First-principles data

Compound, Space group, Case, Theory, Volume [Å³/atom], measured
p-chloranil (C6Cl4O2), -, -1.5% biaxial strain parallel to (001), r2SCAN+D3(BJ), 16.4, "unstrained C6Cl4O2 (P21/c): volume 16.71 Å³/atom (123 K, diffraction)"
tetragonal Pt8Ge, "I4/mmm, no. 139", -, r2SCAN, 15.2, -